Task: estimate the HSE06 result for Cd2HgZn3Te6 in P3m1.
Answer: electron effective mass m* 0.09 m0

Q: What does rMS-RPBEl give for PtNi2Zn in I-4m2?
A: The electronic density of states near the Fermi level (within about 0.2 eV) is 0.740 states/eV per atom, the ⟨v_F⟩ is 3.117 10⁵ m/s, the spin polarization ratio near the Fermi energy is -60.45 % and the largest single-site spin moment (m_max) is 0.831 μ_B.

Q: What does LDA give for ruthenium metal (Ru) (+1.5% [0001] uniaxial strain)?
A: The average volume per atom is 13.2 Å^3/atom.
Experiment gives unstrained Ru (P63/mmc) a volume of 13.55 Å³/atom (diffraction).

Q: What does PBEsol give for MoPbO4 in P213?
A: The E_form is -1.81 eV/atom.
As measured, MoPbO4 (wulfenite, I41/a) has a formation enthalpy of -1051.9 kJ/mol (298.15 K).